PBEsol run on ordered Na₀.₅Li₀.₅NbO₃ in #146, neutral antisite lithium on the niobium sublattice (Li_Nb) (site 1 of 2), simulation box of 40 atoms finished: net spin magnetisation per cell = 4 μ_B, highest spin moment of any atom = 0.663 μ_B
PBEsol run on NiCo₂FeB₂ in #8 finished: mass density = 8.287 g/cc, mean nearest-neighbour (NN) spacing = 2.101 Å, a-axis lattice constant = 6.929 Å, b = 4.172 Å, unit-cell edge length c = 4.938 Å, β (conventional cell) = 134.5 deg
WC run on ordered Mg₀.₂₅Cd₀.₂₅Zn₀.₅O in #38 finished: calculated energy band gap = 0.63 eV
HSE06@PBE run on Sb₂SeTe₂ in #6, atomically thin sheet, number of layers: 1 (remark: doubtful) finished: E_vac − E_CBM = 4.20 eV
WC run on YLaO₃, film, in (010) orientation,, with a thickness of about 8 Å, orientation given in the ordered crystal's own axes finished: ionization energy = 4.12 eV
LDA run on SC16 GaAs in Pa-3, (110) surface, 7.3 Å film (remark: doubtful: the cells may differ in a second way, such as a distortion that only some of them made, so their differences needn't come from the stated change) finished: ionization energy = 5.04 eV; vs experimental value: GaAs (F-43m): ionisation energy = 5.47 eV ((110) face)
LDA run on NiSi2 in Fm-3m, (111) surface, 15.6 Å film (remark: doubtful: it includes the strain energy of another functional's geometry) finished: surface energy γ = 1.29 J/m2
PBE run on SnNiTi₂ in #40, (100) slab, 6.8 Å thin film finished: vacuum work function = 4.13 eV
PBEsol run on W₇Ti in #65, (010) slab, 11.2 Å thin film finished: calculated energy band gap = 0.00 eV
PBEsol run on In₅N₂P₃ in #8, ruthenium atom occupying an indium lattice site (Ru_In) (site 4 of 5), substitution level 1/15 finished: substitution energy = 0.19 eV
PBE+D3(BJ) run on ordered VS₁.₅Te₀.₅ in #156 finished: a-axis lattice constant = 3.232 Å, unit-cell edge length c = 12.04 Å
PBE+D3(BJ) run on ordered W₀.₅Mo₀.₅Se₂ in #51, atomically thin sheet, number of layers: 1 finished: ΔHf = -0.51 eV/atom
PBEsol run on InAuTe₂ in #160, (112̄0) slab, 6.8 Å thin film finished: E_vac − E_CBM = 4.52 eV
PBEsol run on CoAu3 in Pm-3m (remark: not the ground state) finished: total magnetic moment per atom = 0.38 μB per atom
LDA run on HfSnO₃ in #148, atomically thin sheet, number of layers: 1 finished: calculated minimum direct band gap = 3.743 eV
HSE06@PBE run on ordered InSe₀.₅S₀.₅ in #164, atomically thin sheet, number of layers: 1 (remark: doubtful) finished: E_vac − E_CBM = 4.12 eV
PBE run on MgTe, film, in (101̄0) orientation,, thickness ~7 Å, S replacing the outermost Te atoms finished: E_vac − E_CBM = 3.99 eV
PBE+D3(BJ) run on In9Ga3Se6Te5S in P31m finished: V/N = 30.6 Å³ per atom
PBE+D3 run on Cu₂SeBr in #160, (112̄0) slab, 5.8 Å thin film finished: vacuum work function = 5.63 eV
PW91 run on rock salt SrO finished: hole effective mass (harmonic mean over directions) = 0.900 m_e
PBE run on rock salt InN in #225, (110) slab, 11.5 Å thin film finished: vacuum work function = 4.41 eV
r2SCAN run on ordered InSe₀.₅Te₀.₅, atomically thin sheet (remark: doubtful) finished: ionization energy = 5.70 eV
PBE run on BC8 Ge finished: density of electronic states g(E) within roughly 0.2 eV on either side of the Fermi level = 0.197 states/eV per atom
PBEsol run on SnNiAu in #139, (001) slab, 18.8 Å thin film finished: vacuum work function = 4.55 eV
PBE run on L10 FeNi in #123, (110) slab, 8.9 Å thin film finished: highest spin moment of any atom = 2.963 μ_B
PW91 run on ordered Mo₀.₂₅W₀.₇₅PBr, atomically thin sheet (remark: doubtful: it includes the strain energy of another functional's geometry) finished: ΔE_mix vs. isostructural 2D MoPBr and 2D WPBr = -2.836 meV atom⁻¹
PW91 run on ordered Si₀.₃₇₅Ge₀.₆₂₅ in #215 finished: V/N = 22.5 Å³ per atom
HSE06 run on CdAs, film, in (010) orientation,, thickness ≈ 8 Å finished: ionization energy = 4.93 eV
PBE run on SnNiAuIn in #156, (112̄0) slab, 8.3 Å thin film finished: density of electronic states g(E) within roughly 0.2 eV on either side of the Fermi level = 0.569 states/eV per atom
PBE+D3(BJ) run on MgZn5O6 in P31m finished: calculated minimum direct band gap = 1.072 eV
PBE run on wurtzite CdTe in #186, (101̄0) slab, 4.0 Å thin film finished: E_vac − E_CBM = 3.23 eV; vs experimental value: CdTe (cubic, F-43m): electron affinity = 4.28 eV
PBE run on InCuSSe in #156, (112̄0) slab, 8.0 Å thin film finished: surface energy γ = 0.23 J/m2